Simulation summary

With r2SCAN+rVV10, we obtain for C6H6N4S4 (C2/c) a hole mass (at 2° from the normal to the ab plane) of 4.5 m_e, a hole mass (along b) of 11 m_e and a hole mass (at 2° from a) of 44 m_e.
Calculations on Sr2CuAu3Al4 (P-4m2) with r²SCAN yield a states at the Fermi level of 0.46 per eV per atom.
Calculations on SrY2AgAu2In3 (Amm2) with r²SCAN yield a reflectance (450 nm) of 53 %, a reflectance (550 nm) of 52 %, a reflectance (633 nm) of 62 % and a reflectance (650 nm) of 63 %.
With r2SCAN+rVV10, we obtain for nickel vanadium sulfide (NiV2S6) (C2/m) a formation energy of -0.77 eV per atom.
Calculations on Sr4Hf3ZrO12 (P-1) with r²SCAN yield a bulk over shear modulus of 1.74, a longitudinal sound speed of 6.42 km/s, a transverse sound speed of 3.66 km/s, a mean sound speed of 4.07 km/s, a Debye temperature of 506 K and a minimum lattice thermal conductivity of 1.3 W/(m K).
Calculations on Cs2KAlCl6 (Fm-3m) with r2SCAN+rVV10 yield a volume of 29.2 Å³ per atom.
With r2SCAN+rVV10, we obtain for Te6O11Br2 (Cmcm) a volume of 16.6 Å³ per atom. Experimentally, it has a volume of 16.93 Å³/atom (diffraction).
Calculations on lutetium chloride (LuCl3) (C2/m) with r2SCAN + spin-orbit coupling yield a valence spin splitting of 0.00 meV, a valence spin splitting coefficient α of 0.00 eV Å, a conduction spin splitting of 0.00 meV and a conduction spin splitting coefficient α of 0.00 eV Å.
Calculations on cesium potassium rhodium oxide (CsK2RhO4) (I-42m) with r²SCAN yield a nearest neighbours (Rh–O) of 1.84 Å, a nearest neighbours (K–O) of 2.62 Å and a nearest neighbours (Cs–O) of 3.23 Å.
Calculations on Na2Ni2TeO6 (C2/m) with r2SCAN+U shifted to the HSE06 gap yield an onset of direct absorption at 1 per μm of 4.95 eV, a theoretical onset above band gap of 0.88 eV, an onset of direct absorption at 10 per μm of 5.30 eV, a direct absorption at 589 nm of 0.00 per μm and an efficiency of an ideal solar cell 0.5 μm thick by direct absorption of 0.0 %.
With r²SCAN, we obtain for the Sc-Ir-Zn compound Sc2IrZn16 (R3m) a states at the Fermi level per eV per atom of its element (Sc 3d) of 1.32, a states at the Fermi level per eV per atom of its element (Ir 5d) of 0.59 and a states at the Fermi level per eV per atom of its element (Zn 3d) of 0.010.
With r²SCAN, we obtain for Hf3Cu2Zn7 (R-3m) a field gradient Vzz (Cu) of -2.02 ×10²¹ V/m², a field gradient's asymmetry (Cu) of 0.00, a quadrupole coupling size (Cu) of 10.7 MHz and a highest NQR line (Cu) of 5.37 MHz.
Calculations on CsMn2GeI8 (C2/m) with r2SCAN+U+rVV10 yield an electrons per atom (filled shells, Ge 4p) of 2.1, an electrons per atom (filled shells, I 5p) of 5.4 and a band centre from the Fermi level (filled shells, I 5p) of -1.74 eV.
With r²SCAN, we obtain for the Ca-Ag-Zn compound Ca6Ag5Zn (Cmmm) a volume of 24.9 Å³ per atom.
With r²SCAN, we obtain for strontium niobium nitride (Sr2NbN3) (C2/c) a hole mass (at 40° from a) of 1.4 m_e, a hole mass (at 40° from the normal to the ab plane) of 3.9 m_e and a hole mass (along b) of 5.3 m_e.
Calculations on bismuth phosphide (BiP) (C2/m) with r2SCAN+rVV10 yield a colour CIELAB (L*) of 81, a colour CIELAB (a*) of -1, a colour CIELAB (b*) of 13 and a colour CIELAB (C*) of 13.